Computed values

trigonal CGeNbSn in P3m1 by LAK => density of states within about 0.2 eV of the Fermi level 0.603 states/eV per atom, mean Fermi velocity 3.982 10⁵ m/s
rhombohedral CoHf2NiSi2 in R3m by DFT (LDA) => net magnetic moment 0.00 μB/atom
molybdenum diselenide, sheet, uniaxial ΔL/L_0 = -1.2% along the in-plane direction orthogonal to a shortest lattice vector by GFN1-xTB (tight binding) => mean electron effective mass 0.60 m_e
orthorhombic ordered Co2Hf0.5Zr0.5Si2 in Cmmm, +1.5% uniaxial strain parallel to [010] by DFT-r2SCAN => density of states within about 0.2 eV of the Fermi level 0.442 states/eV per atom
trigonal ordered In0.75Ga0.25Te0.25Se0.75 in P3m1 by GW (G0W0 from PBE) => theoretical smallest direct gap 0.537 eV
monoclinic S4SnZr in C2/m by DFT-PBE (remark: doubtful: it includes the strain energy of another functional's geometry) => formation energy -0.84 eV/atom
InGa5P5As in P3m1, +2% uniaxial strain along [0001] by HSE06@PBE => theoretical band gap 1.30 eV
monoclinic BGaIn2P4 in Pm by LAK => hole mass (harmonic mean over directions) 0.289 m_e
monoclinic RhRu5 in C2/m by DFT-PBEsol => density of states within about 0.2 eV of the Fermi level 1.033 states/eV per atom
orthorhombic AlTiW in Fmm2, -0.8% uniaxial strain parallel to [010] by PET-MAD-S 1.6 (machine-learned potential) => volume 15.9 Å³/atom
cubic yttrium oxide in Ia-3, biaxial ε_∥ = -1.2%, (001) plane by DFT-PBEsol => energy relative to the unstrained cell 3.096 meV/atom, mean in-plane stress, positive in tension -2.703 GPa
TaNbN2 in P-6m2, +3.6% uniaxial strain along [1-100], other dimensions held by DFT-PBE (remark: doubtful) => density of states within about 0.2 eV of the Fermi level 0.067 states/eV per atom
monoclinic CdO2Sn in P21/m, pressure: 12 GPa by HSE06@PBE => theoretical band gap 0.53 eV
trigonal GeSi2 in P3m1, +2% uniaxial strain parallel to [0001] by PW91 => volume 21.8 Å³/atom
trigonal ordered Mg0.5Zn0.5S0.5Se0.5 in P3m1, +0.8% uniaxial strain parallel to [0001] by PBEsol+SOC => theoretical band gap 1.69 eV
trigonal Al3Ga3NSb5 in P3m1 by PET-OMAD-S (machine-learned potential) => lowest optical phonon at the zone centre (negative if imaginary) -99.63 cm⁻¹
Cl4Cr3InO4, sheet, +1.5% in-plane biaxial strain by PET-OMat-S (machine-learned potential) => energy relative to the unstrained cell 4.538 meV/atom, mean in-plane stress, positive in tension 2.120 N/m
tetragonal HfO6Pb2Sn in P4/mmm by CHGNet 0.3.0 (machine-learned potential) => volume 14.2 Å³/atom
tetragonal SSe2Zn3 in I-4m2, -1% uniaxial strain parallel to [001] by DFT-PBE => theoretical smallest direct gap 1.579 eV
monoclinic ordered Ba0.5Ca0.5Sb2 in Pm, biaxial ε_∥ = -0.8%, (001) plane by DFT-PBE => density of states within about 0.2 eV of the Fermi level 0.233 states/eV per atom, energy relative to the unstrained cell 0.764 meV/atom, mean in-plane stress, positive in tension -0.465 GPa
In2Ga2SSe3, sheet, +4.8% biaxial strain in its plane by DFT-r2SCAN => energy relative to the unstrained cell 36.24 meV/atom, mean in-plane stress, positive in tension 3.430 N/m
TaNbN in P4/nmm, -0.8% uniaxial strain along [110] by DFT-PBEsol => mean transverse strain 0.229 %
orthorhombic ordered Sn0.5Ge0.5O2 in Pmn21 by vdW-DF-cx => mean electron effective mass 0.15 m_e
Mo5B2Si in I4/mcm, at 20 GPa by DFT-r2SCAN => volume 11.8 Å³/atom; vs measured: Mo5B2Si (I4/mcm) at ambient pressure: volume 12.47 Å³/atom (diffraction)
tetragonal Co3Ir3MoTi in P-4m2, biaxial ε_∥ = +1%, (001) plane by DFT-PBE => volume 13.3 Å³/atom
hexagonal MgTe4Y2 in P-6m2, biaxial ε_∥ = -1%, (0001) plane by DFT-PBE => volume 40.2 Å³/atom
cubic BYNO in Fm-3m by PW91 (remark: doubtful) => hole mass (harmonic mean over directions) 1.424 m_e
orthorhombic Nb2Ru4TaTi in Amm2 by DFT-r2SCAN => formation energy -0.43 eV/atom
hexagonal ordered Sc0.5Al0.5Fe2N in P-6m2 by DFT-PBEsol (remark: not the ground state) => net magnetic moment 0.22 μB/atom
Mo2P3F3 in Cmmm, at 3 GPa by DFT-PBE => volume 20.1 Å³/atom
monoclinic ordered In0.5Ga0.5As0.75Sb0.25 in Pm, biaxial ε_∥ = +1%, (001) plane by DFT-PBEsol => longest distance from In to its first shell of neighbours 2.792 Å, strain normal to the (001) plane -0.597 %
orthorhombic InPPt2 in Pmn21, -2% uniaxial strain parallel to [001] by DFT-PBEsol => lattice constant a 3.544 Å, lattice constant b 6.475 Å, lattice constant c 5.844 Å, density 13.27 g/cm³, mean distance to the nearest neighbour 2.450 Å, shortest distance from P to its first shell of neighbours 2.363 Å